In the lab, Cr2O3 (R-3c) shows a volume of 9.62 Å³/atom (diffraction). At the MS2 level, corundum-type chromium(III) oxide shows an average volume per atom of 9.6 Å3/atom.

As measured, NbSn0.3333 (alloy, Pm-3n) has a formation enthalpy of -21.59 kJ/mol (298 K, Knudsen effusion mass spectrometry at high temperature). According to BEEF-vdW, A15 Nb3Sn [Pm-3n] has a formation energy per atom of -0.15 eV per atom.

When CsAu (Pm-3m) is measured, the volume is 38.71 Å³/atom (diffraction). According to r2SCAN+D4, CsCl-type CsAu [Pm-3m] has an average volume per atom of 38.2 Å3/atom.

In the lab, IrO2 (P42/mnm) shows a volume of 10.68 Å³/atom (diffraction). According to AM05, rutile-type iridium oxide has an average volume per atom of 10.5 Å3/atom.

In the lab, CsGeB3O7 (Pna21) shows a band gap of 5.76 eV. At the HSEsol level, CsGeB3O7 [Pna21] shows a calculated band gap of 6.74 eV.

According to B3LYP, KBaB5O9 [P21/c] has a lattice parameter a of 6.741 Å, a b of 14.709 Å, a length of lattice vector c of 8.678 Å and a unit cell parameter beta of 104.52 degrees.

Experiment gives Cu2ZnSnSe4 (I-4) a formation enthalpy of -0.5079 eV/atom (calorimetry of direct synthesis from the elements). At the revPBE+D3 level, CZTSe (Cu2ZnSnSe4) [I-42m] shows a formation energy per atom of -0.27 eV per atom.

Measurements on Na2SO3 (P-3) find a formation enthalpy of -1090 kJ/mol (trigonal, 298 K). At the PET-OMATPES (a learned potential that was trained on r2SCAN), at its own relaxed structure and not DFT's level, sodium sulfite (Na2SO3) [P-3] shows a formation energy per atom of -1.82 eV per atom.

At the PBE+D3 level, Li2WO3(TeO3) [P21/c] shows a lattice parameter a of 5.370 Å, a b of 12.986 Å, a length of lattice vector c of 8.490 Å and a unit cell parameter beta of 125.24 degrees.

Experiment gives SiC (F-43m) a C44 of 236 GPa. At the HSEsol level, 3C-silicon carbide [F-43m] shows an elastic tensor component C33 of 421 GPa, an elastic tensor component C44 of 263 GPa and an elastic tensor component C66 of 263 GPa.

In experiments on Cs2CrO4 (Pnma), the formation enthalpy is -1429 kJ/mol (orthorhombic). According to r2SCANh, cesium chromate (Cs2CrO4) [Pnma] has a formation energy per atom of -2.07 eV per atom.

In experiments on CsVO3 (Pbcm), the optical gap is 3.4 eV (absorption edge, approximate). According to r2SCAN with independent particles and HSE06's gap, where absorption reaches 1 per μm, cesium metavanadate (CsVO3) [Pbcm] (geometry optimized with r2SCAN) has a calculated optical band gap energy of 4.76 eV.